When hexagonal Os2B (osmium boride) (P63/mmc) is calculated with DFT (r2SCAN), the net magnetic moment μ is 0.00 μB/atom.
When orthorhombic BaZn2S3 (barium zinc sulfide) (Pmn21) is calculated with DFT (r2SCAN), the mass density is 4.15 g/cm3, the energy relative to competing phases is 144 meV/atom and the E_coh per atom is 3.62 eV/atom.
Experimentally, ZnAl2S4 (Fd-3m) has a density of 3.306 g/cm³ (spinel, X-ray density). We ran DFT (r2SCAN) on cubic spinel ZnAl2S4 and found that its mass density is 3.27 g/cm3, its energy relative to competing phases is -27 meV/atom and its E_coh per atom is 4.13 eV/atom.
When monoclinic InGa2Se3 (indium gallium selenide) (C2/m) is calculated with r²SCAN with independent particles and rev-vdW-DF2's gap, where absorption reaches 1 per μm, the E(α = 1 μm⁻¹) is 1.35 eV.
When tetragonal Tl2I3Br (I4mm) (gap: HSE06, wavelength: 1550, thickness: 500) is calculated with r²SCAN+rVV10 with independent particles and HSE06's gap, the independent-particle electronic dielectric constant is 6.44.
In the lab, ThC2 (monoclinic, C2/c) shows a density of 8.96 g/cm³ and a cohesive energy of 7.35 eV per atom (atomization energy from thermochemical data at 298 K). We ran DFT (r2SCAN) on ThC2 (I4/mmm) and found that its mass density is 9.19 g/cm3, its E_coh per atom is 7.41 eV/atom and its N(EF) is 0.433 per eV per atom.
We ran r²SCAN+rVV10 on tetragonal ZnInGaTe4 (zinc indium gallium telluride) (I-4) and found that its volume is 31.7 Å^3/atom.
When orthorhombic Sr2YH7 (strontium yttrium hydride) (Imm2) is calculated with r²SCAN+rVV10, the hole effective mass in the heaviest direction is 0.36 m_e, the vertical energy spacing from the valence band edge to the next band below is 1.99 eV, the closest approach in energy of the next band to the lowest conduction band in the vicinity of the CBM is 1.80 eV and the smallest energy separation to the next band among states near the valence band maximum is 1.85 eV.
Experiment gives CsPbF3 (Pm-3m) a density of 6 g/cm³. When CsPbF3 (R3c) is calculated with DFT (r2SCAN), the mass density is 5.97 g/cm3, the energy relative to competing phases is -15 meV/atom and the E_coh per atom is 3.93 eV/atom.
Experimentally, LiVO3 (C2/c) has a band gap of 3.1 eV (powder, 295 K, diffuse reflectance). We ran DD-r²SCANH on monoclinic LiVO3 (lithium vanadium oxide) (C2/m) and found that its computed Eg is 4.89 eV.
When tetragonal LaRu2P2 (lanthanum ruthenium phosphide) (I4/mmm) is calculated with PBEsol, fully quasi-harmonic, the direction-averaged CLTE (PBEsol, full QHA, T = 300 K) is 6.2 ppm/°C.
We ran DFT (r2SCAN) on orthorhombic Ge2SCl2 (Cmcm) and found that its ΔHf is -0.64 eV/atom.
We ran r²SCAN+rVV10 on BaTeO3 (R3m) and found that its ΔHf is -2.06 eV/atom.
When monoclinic (NO2)BrF4 (C2/m) is calculated with BSE on r²SCAN, the N K-edge XLD is 23.284 Mb and the BSE core-exciton binding energy of the first N K-edge peak is 8.4 eV.
We ran hybrid DFT (HSE06) on cubic Ba2HgWO6 (barium mercury tungsten oxide) (Fm-3m) and found that its volume is 15.1 Å^3/atom.
As measured, LiBO2 (P21/c) has a formation enthalpy of -1019.2 kJ/mol, or -2.6409 eV/atom (298.15 K). When LiBO2 (Pca21) is calculated with DFT (r2SCAN), the ΔHf is -2.52 eV/atom.